Simulation summary

GGA-PBEsol predicts that the (010) facet of LaPt$_2$GeSi (Pmm2) (6.5 Å slab) has an average nearest-neighbor distance of 2.574 Å, a height difference between the highest and lowest nuclei in the film of 4.720 Å and a shortest interatomic distance d$_{min}$ of 2.400 Å.

r2SCAN+rVV10 gives rubidium iron chloride (RbFeCl3) (#194) a largest local spin magnetic moment μ$_{spin}$ of 3.538 μB. In the lab, it shows an ordered moment of 2 μB (for Fe, 1.6 K, neutron powder diffraction).

GGA-PBE gives the (001) facet of Co (Fd$\bar{3}$m) (7.5 Å slab) an electronic DOS in a window of about ±0.2 eV centered on the Fermi energy of 1.170 states/eV per atom, a DOS spin polarization near E$_F$ of -75.11 % and a largest local spin magnetic moment μ$_{spin}$ of 1.870 μB.

GGA-PBEsol gives Fe$_2$AsI (P$\bar{6}$m2) an electronic DOS in a window of about ±0.2 eV centered on the Fermi energy of 1.071 states/eV per atom, an avg. Fermi velocity v$_F$ of 2.372 10⁵ m/s, a DOS spin polarization near E$_F$ of -45.06 %, a largest local spin magnetic moment μ$_{spin}$ of 2.044 μB, an arithmetic mean of the Voigt and Reuss shear moduli of 17.35 GPa and a VRH-averaged elastic modulus E of 46.88 GPa.

PBE0 gives hexagonal La$_2$O$_3$ (P$\bar{3}$m1) a calculated maximum gap around the Fermi energy of 6.069 eV and a calculated E$_{LUMO}$ − E$_{HOMO}$ of 6.069 eV. As measured, it has a band gap of 6.0 eV (approximate).

MACE-MPA-0 (machine-learned potential) gives the (110) facet of Fe$_2$CoNiB$_2$ (Fmm2) (5.4 Å slab) a surface formation energy of 2.7 J m-2.

GGA-PBEsol gives Ge2SnN4 (R3m) (remark: doubtful) a static k value of 18.

rev-vdW-DF2 predicts that a neutral Se-on-Mo antisite (next to 6 Se) in MoSeTe (P-6m2) (24-atom cell) (remark: doubtful) has a cell spin magnetic moment of 0.215 μB and a largest local spin magnetic moment μ$_{spin}$ of 0.078 μB.

DFT-LDA gives a 2D slab of ordered Sn$_{0.5}$Ge$_{0.5}$Bi$_2$Te$_4$ (P$\bar{1}$) (2-layer slab) an ionisation energy of 5.2 eV.

GGA-PBEsol gives Pb substituting for Al in Fe2AlO4 spinel (Fd-3m) (1 in 4) a lattice parameter along the a axis of 8.406 Å, an average distance from the impurity site to the 4 nearest atoms of 2.140 Å and a relative change in mean atomic volume of 5.433 %.

DFT-LDA gives $\mathrm{Sb_{Pb}}$ in rock-salt PbTe (with 12.5% antimony) (remark: doubtful: the moment doesn't fit the electron count, so bands are partly filled on this k-mesh) a cell spin magnetic moment of 0.547 μB and a largest local spin magnetic moment μ$_{spin}$ of 0.107 μB.

DFT-LDA gives a neutral Te antisite on the Pt site (Te(Pt)) (next to 2 S and 4 Se) in Pt3TeSSe4 (Cm) (27-atom cell) an electronic DOS in a window of about ±0.4 eV centered on the Fermi energy of 0.287 states/eV per atom.